Computed values

Q: What does PBEsol give for Ga2PAs (P3m1, #156) (remark: without LO-TO splitting)?
A: The ω_max(Γ) is 365 cm⁻¹.

Task: estimate the AM05 result for ThPd4Al8 (I4/mmm, #139) (remark: doubtful: it includes the strain energy of another functional's geometry).
Answer: E_f -0.71 eV atom⁻¹

Task: estimate the r2SCAN result for cubic PbTiO3 (Pm-3m, #221) (remark: doubtful: the step to a band edge, which was taken from another method's bands, may not hold here).
Answer: calculated band gap 1.90 eV

Q: What does LDA give for ZrTaSiN (R3m)?
A: The volumetric mass density is 9.247 g/cc, the nearest-neighbor distance averaged over all atoms is 2.294 Å, the a is 3.232 Å, the cell parameter along the c axis is 18.72 Å and the average of the 3 shortest interatomic distances from the Ta site is 2.148 Å.

Q: What does PET-OMat-S (machine-learned potential) give for GeSiN2O (P21, #4) (+2.4% equibiaxial strain in (001), other strain components zero)?
A: The strain energy Es is 13.34 meV atom⁻¹ and the average in-plane normal stress (+ tensile, − compressive) is 6.602 GPa.

Q: What does MACE-MPA-0 (machine-learned potential) give for PtCoOSe (R3m) (+2.25% uniaxial strain along [1-100], other dimensions held) (remark: doubtful: it relaxed to a cell whose proportions differ from the given one's by over 8%)?
A: The strain energy Es is 1.786 meV atom⁻¹ and the applied uniaxial stress (σ > 0 for tension) is 1.743 GPa.

Q: What does PBE give for WMo3Te8 (P-6m2, #187) (remark: doubtful)?
A: The harmonic average of the effective mass of holes over crystal directions is 1.451 m₀.

Task: estimate the PBEsol result for NaCl-type ScBi (+1% uniaxial strain parallel to [111]).
Answer: calculated band gap 0.00 eV

Q: What does revTPSS give for GeBi2Ga2Te7 (P3m1, #156) (remark: doubtful: the average over energy may be far from the value at the Fermi level itself, and can even change the other way)?
A: The near-Fermi-level density of states (DOS, window half-width ≈ 0.4 eV) is 0.309 states/eV per atom.

Task: estimate the CHGNet 0.3.0 (machine-learned potential) result for CuO (P42/mmc) (+2.4% uniaxial strain along [001], other dimensions held) (remark: without LO-TO splitting).
Answer: ω_max(Γ) 351 cm⁻¹
As measured, unstrained CuO (monoclinic tenorite, C2/c) has a highest zone-centre phonon of 633.5 cm⁻¹ (powder, in situ Raman).

Q: What does PBEsol give for Si5C4Ge (I-4m2, #119)?
A: The near-Fermi-level density of states (DOS, window half-width ≈ 0.2 eV) is 0.130 states/eV per atom.

Q: What does SevenNet-0 (machine-learned potential) give for In2Ga3Al3N8 (Cm, #8) (+1.5% uniaxial strain parallel to [001])?
A: The strain energy Es is 1.985 meV atom⁻¹ and the applied uniaxial stress (σ > 0 for tension) is 3.463 GPa.

Task: estimate the PBE result for YGaO3 (P3m1, #156).
Answer: bulk modulus B0 70 GPa

Q: What does WC give for hexagonal GeO2 (+1.5% uniaxial strain parallel to [1-100]) (remark: doubtful)?
A: The harmonic average of the effective mass of holes over crystal directions is 8.117 m₀.

Q: What does PBE give for LiNi2Sn (Fm-3m) (on the lattice of MnNi2Sn)?
A: The magnetic moment per atom is 0.00 μ_B/atom.

Task: estimate the PBEsol result for InI (Cmcm, #63).
Answer: a 4.741 Å, b-axis length 12.46 Å, cell parameter along the c axis 4.690 Å, volumetric mass density 5.797 g/cc and nearest-neighbor distance averaged over all atoms 3.203 Å
Experiment gives InI (Cmcm) a = 4.75, b = 12.76, c = 4.91 Å (diffraction, on the paper's own axes) and a density of 5310 kg/m³.

Task: estimate the HSE06 result for Sn4GeS3Te2 (R3m, #160) (remark: doubtful: the gap is so narrow that the bands may be crossed or inverted).
Answer: calculated min. direct gap 0.275 eV

Task: estimate the r2SCAN result for WMo7N8 (P-6m2) (remark: doubtful: the average over energy may be far from the value at the Fermi level itself, and can even change the other way).
Answer: near-Fermi-level density of states (DOS, window half-width ≈ 0.4 eV) 0.363 states/eV per atom

Task: estimate the GW (G₀W₀@LDA) result for AgCl (F-43m, #216).
Answer: calculated min. direct gap 2.693 eV
In experiments on AgCl (Fm-3m), the smallest direct gap is 5.15 eV (single crystal, direct transition at zone centre).

Q: What does r2SCAN give for Fe4N (Pm-3m, #221)?
A: The near-Fermi-level density of states (DOS, window half-width ≈ 0.2 eV) is 0.564 states/eV per atom, the electron spin polarization in an energy window around EF is -69.27 % and the maximum atom-resolved spin moment is 3.056 μ_B.
When Fe4N (Pm-3m) is measured, the ordered moment is 2.98 μB (γ' antiperovskite, for Fe, corner site Fe I).

Task: estimate the MACE-MPA-0 (machine-learned potential) result for Ba2PbZrO6 (P4/mmm, #123).
Answer: mean atomic volume 15.9 A^3/atom

Q: What does PBEsol give for Ga5AlAs6 (P3m1)?
A: The calculated band gap is 0.53 eV.

Q: What does PBEsol give for Zn2PbGeO6 (R3, #146)?
A: The E_f is -1.37 eV atom⁻¹.

Task: estimate the r2SCAN result for a nanosheet of TiSnTaS6 (biaxial in-plane strain ε = +2.4%).
Answer: near-Fermi-level density of states (DOS, window half-width ≈ 0.2 eV) 0.206 states/eV per atom, strain energy Es 11.34 meV atom⁻¹ and mean normal membrane stress (tension positive) 2.026 N/m

Q: What does PBE give for Mn2Co4GeSb (R-3m, #166) (-3% biaxial strain parallel to (0001))?
A: The near-Fermi-level density of states (DOS, window half-width ≈ 0.2 eV) is 0.643 states/eV per atom, the electron spin polarization in an energy window around EF is -21.92 % and the maximum atom-resolved spin moment is 2.970 μ_B.

Q: What does PBEsol give for KMoS2 (P-1) (-2% uniaxial strain along [100])?
A: The conduction-band effective mass is 0.51 m₀.

Q: What does rev-vdW-DF2 give for HfSSe (P-3m1, #164) (remark: without LO-TO splitting)?
A: The ω_max(Γ) is 313 cm⁻¹.

Task: estimate the RPBE result for V6FeAu (Pm-3, #200) (+1.2% shear deformation between [110] and [001]).
Answer: calculated band gap 0.00 eV

Q: What does PBEsol give for ZnSnSe2 (Pm, #6)?
A: The lowest zone-center optical phonon frequency (negative if imaginary) is 57.29 cm⁻¹.

Task: estimate the AM05 result for Fe3N4 (Fd-3m, #227).
Answer: magnetic moment per atom 0.39 μ_B/atom

Q: What does LDA give for Cd2ZnS3 (Imm2, #44)?
A: The Debye temperature (elastic) is 261.3 K.

Q: What does LDA give for NbTiSe2Te2 (P3m1, #156)?
A: The near-Fermi-level density of states (DOS, window half-width ≈ 0.2 eV) is 0.800 states/eV per atom.